With DFT (r2SCAN), we obtain for GaCu2Pt5 (space group Pbam) a cell volume per atom of 14.2 Å³ per atom.

Calculations on red bronze KMo3O9 (space group C2/m) with r²SCAN+U yield a cell volume per atom of 13.8 Å³ per atom. Experimentally, it has a volume of 13.59 Å³/atom (diffraction).

Calculations on Pt6Sr2GeAs (space group C2/m) with DFT (r2SCAN) yield a cell volume per atom of 21.0 Å³ per atom.

With DFT (r2SCAN), we obtain for RaCuO2 (space group Cmcm) a cell volume per atom of 17.7 Å³ per atom.